Comparing methods with experiment: Debye temperature

LaPt3Si (P4mm): calculated: r²SCAN 261 K | expt.: 255 K (tetragonal CePt3B-type, calorimetric, specific heat)
Ga (Cmce): calculated: r²SCAN 324 K; PET-OMAD-S (machine-learned potential) 258.8 K | expt.: 320 K (orthorhombic)
hexagonal close-packed Tc: calculated: GGA-PBE 483.6 K; r²SCAN 465 K; PBE0 478 K | expt.: 411 K (A3); 454 K (compiled low-temperature limit); 422 K (hexagonal)
BaRh2P2 (I4/mmm): calculated: PET-OMAD-S (machine-learned potential) 328.6 K; GGA-PBEsol 341.7 K; r²SCAN 331 K | expt.: 268 K (polycrystal, calorimetric, T^3 term of the specific heat)
Ti3GeC2 (P63/mmc): calculated: r²SCAN 718 K | expt.: 725 K (312 MAX phase, from elastic constants); 485 K (312 MAX phase, diffraction); 728 K (312 MAX phase, from elastic constants); 670 K (312 MAX phase, calorimetric)
ferroelectric LiNbO3 (R3c): calculated: r²SCAN 573 K; GGA-PBE 526.8 K; GGA-PBEsol 572.4 K | expt.: 572.2 K (298 K, from elastic constants, Hill average from single-crystal elastic constants, ultrasonic pulse); 583 K (4 to 10 K, calorimetric, niobium-rich crystal, heat capacity); 560 K (calorimetric, approximate; same value from elastic constants)
Br (Cmce): calculated: r²SCAN+rVV10 155 K | expt.: 111 K (solid, 0 to 20 K, calorimetric)
full-Heusler LiPd2Ge: calculated: GGA-PBE 246 K; GGA-PBEsol 251 K; LDA 247 K | expt.: 244 K (from the heat capacity's T³ term, on a polycrystal)
ThNi2Al3 (P6/mmm): calculated: r²SCAN 441 K | expt.: 566.6 K (Haucke compound, polycrystal, calorimetric, under 2% second phase, low-temperature calorimetry)
rhombohedral Sm: calculated: r²SCAN 175 K; LDA 182 K; GGA-PBE 179 K | expt.: 166 K (rhombohedral, mean value); 169 K (low-temperature limit)
rock-salt LaS (Fm-3m): calculated: PET-OMat-S (machine-learned potential) 266.6 K; GGA-PBE 304.1 K; LDA 316.6 K | expt.: 276 K (calorimetric, low-temperature specific heat)
ThAsSe (P4/nmm): calculated: r²SCAN 257 K | expt.: 254 K (calorimetric, relaxation calorimetry)